DFT-LDA run on 3R-zirconium dichloride, atomically thin sheet, 2-layer-thick film finished: theoretical electronic band gap = 0.88 eV
DFT (PBE) run on Hf4AlN3 [P63/mmc] finished: N(E) within ~0.4 eV of E_F = 0.234 states/eV per atom
r2SCAN meta-GGA run on CaMgFeH6 [F-43m, cubic], aluminum incorporated on the iron sublattice (Al_Fe), 1 out of 4 (remark: doubtful) finished: total magnetization of the cell = 0.925 Bohr magnetons
DFT (PBE) run on HfCoNiSi2 [I-4m2, tetragonal] finished: N(E) within ~0.2 eV of E_F = 0.770 states/eV per atom
r2SCAN+D3(BJ) run on indium monotelluride, cadmium incorporated on the indium sublattice (Cd_In) in a sheet, 1 out of 18 (remark: doubtful) finished: total magnetization of the cell = 1 Bohr magnetons
r2SCAN meta-GGA run on Al2PBr, atomically thin sheet finished: ionization potential (IP) = 4.98 eV
DFT (PBE) run on ordered In0.2Al0.8P0.6As0.4(11-20) surface [R3m, rhombohedral], thickness t = 8.0 Å finished: γ_surf = 0.70 J/m^2
DFT (PBE) run on Au2PbP2 [Cmcm, orthorhombic] finished: a-axis lattice constant = 3.317 Å, length of lattice vector b = 11.53 Å, lattice constant c = 11.33 Å, mass density = 10.16 g cm⁻³, avg. NN distance r_NN = 2.424 Å, minimum interatomic distance = 2.234 Å; vs experiment: a = 3.236, b = 11.371, c = 11.218 Å (X-ray diffraction, on the paper's own axes)
PET-OMAD-S (machine-learned potential) run on Ag3Cu2In [P-6m2, hexagonal], gold incorporated on the silver sublattice (Au_Ag) (next to 12 Ag), 1 out of 12 finished: ΔE_sub = -0.17 eV
DFT (PBE) run on ordered CoSi0.25Ge0.75 [R3, rhombohedral], zinc incorporated on the cobalt sublattice (Zn_Co) (next to 6 Co, 6 Ge and 1 Si), 12.5% Zn doping, in-plane biaxial strain of +1%, (0001) orientation (pseudocubic {111}) finished: a-axis lattice constant = 6.568 Å, lattice constant c = 8.025 Å, average of the 13 shortest interatomic distances from the doping site = 2.667 Å, per-atom volume change ΔV/V_0 = 2.292 %
DFT (PBE) run on GeSi2(001) surface [C2/m, monoclinic], film thickness: 22.5 Å, termination: H finished: EA = 3.82 eV
PET-MAD-S 1.6 (machine-learned potential) run on V2AlC MAX phase [P63/mmc], Sn substituting for Al, 1 in 8 finished: ΔE_sub = 0.74 eV
PBE+D3(BJ) run on Mo2S3Te [P21/m], sheet, 2 layers finished: ionization potential (IP) = 5.88 eV
DFT (PBEsol) run on Sc3InGa2N6 [C2] (remark: doubtful: it includes the strain energy of another functional's geometry) finished: mixing energy relative to ScInN2 and ScGaN2 in the C2 structure = 12.36 meV/atom
vdW-DF-cx run on YNi2Pt3 [Cmmm] finished: N(E) within ~0.4 eV of E_F = 0.938 states/eV per atom, highest spin moment of any atom = 0.002 Bohr magnetons
MACE-MPA-0 (machine-learned potential) run on ordered Zn0.5Cd0.5SnO3 [R3, rhombohedral] finished: polycrystalline transverse sound velocity = 2.303 km s⁻¹, Debye temperature (elastic) = 331.9 K